GGA-PBEsol run on wurtzite GaP, +0.5% uniaxial strain along [1-100] finished: lattice parameter a = 3.844 Å, cell length c = 6.311 Å, theoretical density = 4.155 g/cc, average nearest-neighbor distance = 2.352 Å, shortest Ga nearest-neighbour distance = 2.352 Å, distance from gallium to the furthest atom in its first coordination sphere = 2.362 Å [observed: GaP (P63mc): a = 3.842, c = 6.335 Å (nanostructure, synchrotron X-ray diffraction); unstrained GaP (zinc blende, F-43m): density 4.138 g/cm³]
GGA-PBEsol run on WCo in R-3m finished: mean atomic volume = 13.1 A^3/atom
SevenNet-0 (machine-learned potential) run on ordered Ge1.5Si1.5N4 in R-3m finished: G_Hill = 153.4 GPa, E_VRH = 386.2 GPa, elastic constant C11 = 522.6 GPa, elastic constant C12 = 159.9 GPa, elastic constant C13 = 111.6 GPa, elastic constant C33 = 587.8 GPa
PBE+D3(BJ) run on ordered AuBr0.5I0.5 in Amm2, +2% biaxial strain in the (010) plane, other dimensions held finished: electronic DOS g(EF) = 0.087 states/eV per atom, average in-plane stress (tensile positive) = 1.842 GPa
PBE+D3(BJ) run on ordered InSe0.625S0.375 in Pm finished: E_form = -0.52 eV/atom
vdW-DF-C09 run on cubic PdSe2, started as Pbca finished: E_form = -0.26 eV/atom
GGA-PBEsol run on Bi3SbTe6, nanosheet, +2% uniaxial strain along a shortest lattice vector, other dimensions held finished: calculated electronic band gap = 0.71 eV
GGA-PBEsol run on Rb12IClBr10 in C2/m, at 3 GPa finished: mean atomic volume = 30.0 A^3/atom